With GGA-PBE, we obtain for orthorhombic Na2TeO4 in Fddd a bulk modulus of 32 GPa.
With GGA-PBE, we obtain for vacancy-ordered double perovskite Rb2PtBr6 (lattice fixed to that of Rb2SeBr6) a bulk modulus of 8 GPa.
Experimentally, GaN (P63mc) has a bulk modulus of 188 GPa (hexagonal). With PW91, we obtain for wurtzite GaN in P63mc a bulk modulus of 185 GPa.
Measurements on Hf (phase not stated) find a bulk modulus of 109 GPa (298 K, isothermal). With GGA-PBEsol, we obtain for face-centered cubic Hf a bulk modulus of 110 GPa.
Calculations on TiSiO4 in F-43m (started as F-43m) with GGA-PBEsol yield a bulk modulus of 116 GPa.
With PET-OMAD-S (machine-learned potential), we obtain for tetragonal Li4SrSe2I2 in P4/mmm a bulk modulus of 24 GPa.
Calculations on tetragonal HfTaSi2 in P4/mmm with r²SCAN yield a bulk modulus of 145 GPa.
Calculations on tetragonal LiBeP in P4/nmm (lattice fixed to that of LiBeAs) with PBE+D3(BJ) yield a bulk modulus of 46 GPa.
With PET-OMat-S (machine-learned potential), we obtain for trigonal Pb3C2Ge in P3m1 a bulk modulus of 53 GPa.
Experimentally, HfC (Fm-3m) has a bulk modulus of 243 GPa (rock salt, single crystal, from measured single-crystal elastic constants). Calculations on rock-salt HfC in Fm-3m with PW91 yield a bulk modulus of 243 GPa.
When NiS (NiAs type, P63/mmc) is measured, the bulk modulus is 156 GPa (isothermal, powder XRD). Calculations on cubic NiS in Fm-3m with GGA-PBE yield a bulk modulus of 133 GPa.
Calculations on tetragonal SrPbHf2O6 in P4/mmm with GGA-PBEsol yield a bulk modulus of 178 GPa.
Calculations on orthorhombic SnSi3C4 in Amm2 with GFN1-xTB (tight binding) yield a bulk modulus of 194 GPa.
Calculations on monoclinic InGa4Sb5 in Cm with SevenNet-l3i5 (machine-learned potential) yield a bulk modulus of 27 GPa.
When InSe (3-layer polytype, R3m) is measured, the bulk modulus is 35 GPa (ultrasonic measurement). With revPBE+D3, we obtain for epsilon-InSe in P-6m2 a bulk modulus of 34 GPa.
With GFN1-xTB (tight binding), we obtain for monoclinic PbSi2N4 in Pm a bulk modulus of 123 GPa.
Calculations on hexagonal Mg2Pd in P6222 with EAM (force field) (remark: doubtful: it relaxed to a cell whose proportions differ from the given one's by over 8%) yield a bulk modulus of 60 GPa.
With PET-OMAD-S+D3(BJ) (machine-learned potential), we obtain for monoclinic W2Mo2Se7Te in Pm a bulk modulus of 72 GPa.
With GGA-PBE, we obtain for orthorhombic BiNbO4 in Pnna a bulk modulus of 73 GPa.
Calculations on monoclinic Fe5Ni3 in C2 with PET-OMat-S (machine-learned potential) yield a bulk modulus of 158 GPa.
Experimentally, TiC (rock-salt, Fm-3m) has a bulk modulus of 242 GPa. Calculations on B3 TiC with SevenNet-0 (machine-learned potential) yield a bulk modulus of 165 GPa.
With PET-OMAD-S (machine-learned potential), we obtain for trigonal NbGeCSi in P3m1 a bulk modulus of 122 GPa.
With PET-OMat-S (machine-learned potential), we obtain for cubic KCdF3 in Pm-3m a bulk modulus of 56 GPa.
With PET-OMat-S+D3(BJ) (machine-learned potential), we obtain for orthorhombic In2ScN3 in Cmc21 a bulk modulus of 130 GPa.